First-principles data

Crystal  Space group  System  measured  Theory  Remark  Result
RuRhCo  Imm2, #44  -  -  PET-OMat-S (machine-learned potential)  -  Voigt–Reuss–Hill shear modulus 140.2 GPa; Hill Young's modulus E<sub>H</sub> 343.5 GPa; Voigt-Reuss-Hill Poisson ratio ν<sub>VRH</sub> 0.225; longitudinal acoustic velocity (polycrystalline average) 5.904 km s⁻¹; aggregate shear-wave velocity V<sub>S</sub> 3.515 km s⁻¹; elastic Debye temperature θ<sub>D</sub> 494.9 K
metacinnabar (mercury(II) sulfide)  -  -  C11 81.3 GPa (β, 300 K), C12 62.2 GPa (β, 300 K), C44 26.4 GPa (β, 300 K)  optB88-vdW  -  Voigt–Reuss–Hill shear modulus 12.13 GPa; Hill Young's modulus E<sub>H</sub> 33.73 GPa; elastic constant C<sub>11</sub> 59.43 GPa; elastic constant C<sub>12</sub> 47.33 GPa; elastic constant C<sub>44</sub> 19.27 GPa; Voigt-Reuss-Hill Poisson ratio ν<sub>VRH</sub> 0.391
wurtzite cadmium monoxide  -  -  -  PET-OMAD-S (machine-learned potential)  -  Voigt–Reuss–Hill shear modulus 13.03 GPa; Hill Young's modulus E<sub>H</sub> 37.48 GPa; elastic constant C<sub>11</sub> 129.9 GPa; elastic constant C<sub>12</sub> 102.9 GPa; elastic constant C<sub>13</sub> 93.01 GPa; elastic constant C<sub>33</sub> 101.7 GPa
ordered Ta<sub>0.5</sub>Nb<sub>0.5</sub>C  Fd-3m, #227  -  -  PET-MAD-S 1.6 (machine-learned potential)  -  Voigt–Reuss–Hill shear modulus 129.9 GPa; Hill Young's modulus E<sub>H</sub> 327.9 GPa; highest zone-center phonon frequency of the computed cell 614.0 cm-1; ΔE vs. R-3m order 0.012 meV/atom; Voigt-Reuss-Hill Poisson ratio ν<sub>VRH</sub> 0.263; longitudinal acoustic velocity (polycrystalline average) 6.048 km s⁻¹
K<sub>2</sub>BiSbTe<sub>4</sub>  C2/m, #12  using the Tl<sub>2</sub>BiSbTe<sub>4</sub> cell parameters  -  PET-MAD-S 1.6 (machine-learned potential)  -  Voigt–Reuss–Hill shear modulus 15.93 GPa; Hill Young's modulus E<sub>H</sub> 40.95 GPa; Voigt-Reuss-Hill Poisson ratio ν<sub>VRH</sub> 0.285; longitudinal acoustic velocity (polycrystalline average) 3.115 km s⁻¹; aggregate shear-wave velocity V<sub>S</sub> 1.709 km s⁻¹; elastic Debye temperature θ<sub>D</sub> 173.4 K
Ta<sub>2</sub>NbCN<sub>2</sub>  Pm, #6  -  -  MACE-MPA-0 (machine-learned potential)  -  Voigt–Reuss–Hill shear modulus 83.16 GPa; Hill Young's modulus E<sub>H</sub> 226.3 GPa; Voigt-Reuss-Hill Poisson ratio ν<sub>VRH</sub> 0.361; longitudinal acoustic velocity (polycrystalline average) 5.708 km s⁻¹; aggregate shear-wave velocity V<sub>S</sub> 2.663 km s⁻¹; elastic Debye temperature θ<sub>D</sub> 393.5 K
Ti<sub>4</sub>AlN<sub>5</sub>  C2/m, #12  -  -  MACE-MPA-0 (machine-learned potential)  -  Voigt–Reuss–Hill shear modulus 153.9 GPa; Hill Young's modulus E<sub>H</sub> 382.6 GPa; Voigt-Reuss-Hill Poisson ratio ν<sub>VRH</sub> 0.243; longitudinal acoustic velocity (polycrystalline average) 9.432 km s⁻¹; aggregate shear-wave velocity V<sub>S</sub> 5.499 km s⁻¹; elastic Debye temperature θ<sub>D</sub> 860.2 K
ordered NaCl<sub>0.6</sub>Br<sub>0.4</sub>  Immm, #71  -  -  PET-OMat-S (machine-learned potential)  -  Voigt–Reuss–Hill shear modulus 12.99 GPa; Hill Young's modulus E<sub>H</sub> 32.52 GPa
rocksalt lead monotelluride  -  -  shear modulus 23.1 GPa, Young's modulus 58 GPa, C11 107.95 GPa (single crystal, 303.2 K), C12 7.64 GPa (single crystal, 303.2 K), C44 13.43 GPa (altaite, 298 K)  r²SCAN  -  Voigt–Reuss–Hill shear modulus 26.28 GPa; Hill Young's modulus E<sub>H</sub> 65.25 GPa; elastic constant C<sub>11</sub> 114.1 GPa; elastic constant C<sub>12</sub> 6.03 GPa; elastic constant C<sub>44</sub> 15.48 GPa
ScTaMnCo  P4mm, #99  -  -  PET-OMat-S (machine-learned potential)  -  Voigt–Reuss–Hill shear modulus 70.34 GPa; Hill Young's modulus E<sub>H</sub> 183.0 GPa; elastic constant C<sub>11</sub> 286.9 GPa; elastic constant C<sub>12</sub> 110.4 GPa; elastic constant C<sub>13</sub> 82.08 GPa; elastic constant C<sub>33</sub> 261.4 GPa
Ga<sub>3</sub>P<sub>2</sub>As  P3m1, #156  -  -  MACE-MPA-0 (machine-learned potential)  -  Voigt–Reuss–Hill shear modulus 41.27 GPa; Hill Young's modulus E<sub>H</sub> 105.2 GPa; elastic constant C<sub>11</sub> 138.3 GPa; elastic constant C<sub>12</sub> 50.36 GPa; elastic constant C<sub>13</sub> 43.48 GPa; elastic constant C<sub>33</sub> 146.2 GPa
sphalerite-type cadmium(II) telluride  -  -  shear modulus 14.2 GPa, Young's modulus 37 GPa (zincblende), C11 53.3 GPa (zinc blende), C12 36.81 GPa (zincblende, 298 K), C44 19.9 GPa (cubic, single crystal), Poisson's ratio 0.4  PET-OMAD-S (machine-learned potential)  -  Voigt–Reuss–Hill shear modulus 13.47 GPa; Hill Young's modulus E<sub>H</sub> 36.41 GPa; elastic constant C<sub>11</sub> 51.40 GPa; elastic constant C<sub>12</sub> 35.46 GPa; elastic constant C<sub>44</sub> 19.15 GPa; Voigt-Reuss-Hill Poisson ratio ν<sub>VRH</sub> 0.351
Au<sub>2</sub>BiSn  P-6m2, #187  -  -  PET-OMAD-S (machine-learned potential)  -  Voigt–Reuss–Hill shear modulus 19.81 GPa; Hill Young's modulus E<sub>H</sub> 55.09 GPa; elastic constant C<sub>11</sub> 104.6 GPa; elastic constant C<sub>12</sub> 69.66 GPa; elastic constant C<sub>13</sub> 69.38 GPa; elastic constant C<sub>33</sub> 136.1 GPa
HfSiC2  P3m1  -  -  PET-OMat-S (machine-learned potential)  -  Voigt–Reuss–Hill shear modulus 48.21 GPa; Hill Young's modulus E<sub>H</sub> 131.5 GPa; elastic constant C<sub>11</sub> 272.1 GPa; elastic constant C<sub>12</sub> 100.3 GPa; elastic constant C<sub>13</sub> 91.48 GPa; elastic constant C<sub>33</sub> 347.1 GPa
cadmium(II) selenide  Fm-3m, #225  rock-salt (B1) input geometry  CdSe (P63mc): shear modulus 15.3 GPa, Young's modulus 42.17 GPa (polycrystal, 295 K, from pulse-echo speeds of sound), Poisson's ratio 0.37  revPBE+D3(BJ)  -  Voigt–Reuss–Hill shear modulus 32.82 GPa; Hill Young's modulus E<sub>H</sub> 85.29 GPa; elastic constant C<sub>11</sub> 135.2 GPa; elastic constant C<sub>12</sub> 38.80 GPa; elastic constant C<sub>44</sub> 25.26 GPa; Voigt-Reuss-Hill Poisson ratio ν<sub>VRH</sub> 0.300
ordered ZnS<sub>0.8</sub>Se<sub>0.2</sub>  R3m, #160  -  -  PET-OMat-S (machine-learned potential)  -  Voigt–Reuss–Hill shear modulus 32.50 GPa; Hill Young's modulus E<sub>H</sub> 83.85 GPa; elastic constant C<sub>11</sub> 113.0 GPa; elastic constant C<sub>12</sub> 48.35 GPa; elastic constant C<sub>13</sub> 36.95 GPa; elastic constant C<sub>33</sub> 128.8 GPa
cadmium pyrovanadate  Fd-3m, #227  -  -  PBEsol  -  Voigt–Reuss–Hill shear modulus 90.34 GPa; Hill Young's modulus E<sub>H</sub> 233.7 GPa; elastic constant C<sub>11</sub> 298.3 GPa; elastic constant C<sub>12</sub> 133.8 GPa; elastic constant C<sub>44</sub> 96.19 GPa
Cd<sub>6</sub>S<sub>5</sub>Se  P-3m1, #164  -  -  PBEsol  -  Voigt–Reuss–Hill shear modulus 36.32 GPa; Hill Young's modulus E<sub>H</sub> 94.99 GPa; elastic constant C<sub>11</sub> 128.2 GPa; elastic constant C<sub>12</sub> 57.84 GPa; elastic constant C<sub>13</sub> 60.82 GPa; elastic constant C<sub>33</sub> 125.3 GPa
InGaN2  P3m1  -  -  PBEsol  -  Voigt–Reuss–Hill shear modulus 71.23 GPa; Hill Young's modulus E<sub>H</sub> 185.2 GPa; elastic constant C<sub>11</sub> 249.4 GPa; elastic constant C<sub>12</sub> 106.6 GPa; elastic constant C<sub>13</sub> 93.25 GPa
ordered Mg<sub>0.4</sub>Cd<sub>0.4</sub>Hg<sub>0.2</sub>Se  P3m1, #156  -  -  PET-MAD-S 1.6 (machine-learned potential)  -  Voigt–Reuss–Hill shear modulus 16.35 GPa; Hill Young's modulus E<sub>H</sub> 44.02 GPa; elastic constant C<sub>11</sub> 70.82 GPa; elastic constant C<sub>12</sub> 38.52 GPa; elastic constant C<sub>13</sub> 33.77 GPa; elastic constant C<sub>33</sub> 75.94 GPa
CsSr<sub>2</sub>AsCl<sub>2</sub>  P-6m2, #187  -  -  MACE-MPA-0 (machine-learned potential)  -  Voigt–Reuss–Hill shear modulus 9.94 GPa; Hill Young's modulus E<sub>H</sub> 25.32 GPa; elastic constant C<sub>11</sub> 39.70 GPa; elastic constant C<sub>12</sub> 18.86 GPa; elastic constant C<sub>13</sub> 6.41 GPa; elastic constant C<sub>33</sub> 30.13 GPa
cubic SrSnO3  Pm-3m  -  -  rigid-ion Morse (force field)  -  Voigt–Reuss–Hill shear modulus 92.95 GPa; Hill Young's modulus E<sub>H</sub> 232.4 GPa; elastic constant C<sub>11</sub> 288.3 GPa; elastic constant C<sub>12</sub> 88.62 GPa; elastic constant C<sub>44</sub> 88.62 GPa; Voigt-Reuss-Hill Poisson ratio ν<sub>VRH</sub> 0.250
lanthanum hexaboride  Pm-3m, #221  -  Young's modulus 479 GPa (298 K), C11 453.3 GPa (single crystal, 300 K, sound velocity), C12 18 GPa (single crystal, 200 K, ultrasonic), C44 90.1 GPa (single crystal, 300 K, sound velocity), Poisson's ratio 0.2  PET-MAD-S 1.6 (machine-learned potential)  -  Voigt–Reuss–Hill shear modulus 90.93 GPa; Hill Young's modulus E<sub>H</sub> 220.0 GPa; elastic constant C<sub>11</sub> 296.9 GPa; elastic constant C<sub>12</sub> 40.94 GPa; elastic constant C<sub>44</sub> 72.13 GPa; Voigt-Reuss-Hill Poisson ratio ν<sub>VRH</sub> 0.210
half-Heusler VFeSb  -  using the NbFeSb cell parameters  -  PBE+U  doubtful  Voigt–Reuss–Hill shear modulus 42.35 GPa; Hill Young's modulus E<sub>H</sub> 113.1 GPa; elastic constant C<sub>11</sub> 164.2 GPa; elastic constant C<sub>12</sub> 90.21 GPa; elastic constant C<sub>44</sub> 46.35 GPa; max. atomic spin moment m<sub>s</sub> 2.730 Bohr magnetons